compound; symmetry; system; method; remark; result; observed
Zr₄TiGa; P4/mmm; -; PET-OMAD-S (machine-learned potential); -; atomic volume 20.0 Å³ per atom; -
rubidium; Fddd; -; DFT-r2SCAN; -; "density 1.459 g/cm3; length of lattice vector a 4.915 angstrom; b-axis length 17.78 angstrom; lattice constant c 17.80 angstrom"; Rb (bcc, Im-3m): density 1532 kg/m³ (293 K)
GeBi₄Te₇; P-3m1; shear strain of +3% between the [1-100] and [0001] directions; rVV10; -; "energy relative to the unstrained structure 2.912 meV per atom; shear stress component 0.907 GPa"; -
ilmenite-type ZnTiO3; R-3; -; DFT-PBEsol; -; calculated band gap Eg 3.07 eV; band gap 3.06 eV
Cd₃Mg₂STe₄; Imm2; -; DFT-HSE06; -; calculated band gap Eg 1.98 eV; -
Mg₂Mn₃O₈; P6₃mc; -; DFT-HSE06; -; magnetization M 0.69 μB per atom; -
BeMn₃Te₄; P3m1; -; SevenNet-0 (machine-learned potential); not the ground state; lowest optical-branch frequency at the BZ center (negative for an imaginary mode) 25.03 cm-1; -
In₂Al₂N₃As; Cmm2; pressure: 3 GPa; DFT-r2SCAN; -; atomic volume 15.1 Å³ per atom; -
Ga₂AlAs₃; Cmc2₁; -; DFT-r2SCAN; -; calculated band gap Eg 1.37 eV; -
Pb₃HgSeTe₃; Amm2; -; mBEEF; -; ΔHf -0.35 eV/atom; -
chalcopyrite-type zinc silicon phosphide; -; pressure: 10 GPa; DFT-PBEsol; -; lowest optical-branch frequency at the BZ center (negative for an imaginary mode) 83.46 cm-1; -
AlAgCu₂; P4mm; -; DFT-PBEsol; without LO-TO splitting; maximum zone-center phonon frequency (no LO-TO splitting) 278 cm-1; -
Sc3Pt2In; P4/mmm; -; DFT-HSE06; -; "DOS near EF (about ±0.2 eV) 0.401 states/eV per atom; Hill shear modulus 45.80 GPa; Hill-averaged Young's modulus 119.7 GPa; stiffness matrix element C11 171.4 GPa; stiffness matrix element C12 82.51 GPa; stiffness matrix element C13 83.51 GPa"; -
CaMgPH; R-3m; +2% biaxial strain parallel to (11-20), zero out-of-plane strain; HSE03; -; lowest optical-branch frequency at the BZ center (negative for an imaginary mode) 112.0 cm-1; -
CaBi₂SnO₆; R3; +1% [11-20] uniaxial strain; DFT-HSE06; -; atomic volume 15.4 Å³ per atom; -
CdSnAsSb; I2₁2₁2₁; -; DFT-PBEsol; -; atomic volume 31.1 Å³ per atom; -
bcc selenium hexafluoride; Im-3m; -; PET-MAD-S 1.6+D3(BJ) (machine-learned potential); -; atomic volume 14.9 Å³ per atom; -
Y₄Al₂O; I4/mmm; -; DFT (LDA); -; calculated band gap Eg 0.00 eV; -
AuGaTe₂; P1; ε_biax = -1% in the (001) plane; r2SCAN+D3(BJ); without LO-TO splitting; maximum zone-center phonon frequency (no LO-TO splitting) 244 cm-1; -
barium hydride; Pnma; -; PET-OMAD-S (machine-learned potential); -; atomic volume 17.7 Å³ per atom; volume 18.54 Å³/atom (diffraction)
BiSbTe; C2/m; pressure: 1 GPa; rVV10; -; DOS near EF (about ±0.2 eV) 0.216 states/eV per atom; -
hexagonal zinc telluride; P6₃mc; -; DFT-HSE06; -; calculated band gap Eg 2.28 eV; ZnTe (P63mc): band gap 2.3 eV (nanostructure, micro-photoluminescence of single nanowires at room temperature)
D022 VNi₃; I4/mmm; ε_biax = +1.5% in the (001) plane; PET-OMAD-S (machine-learned potential); without LO-TO splitting; maximum zone-center phonon frequency (no LO-TO splitting) 267 cm-1; -
Hf₂ZrSnSe₂S₆; Cm; -; vdW-DF; -; DOS near EF (about ±0.4 eV) 0.178 states/eV per atom; -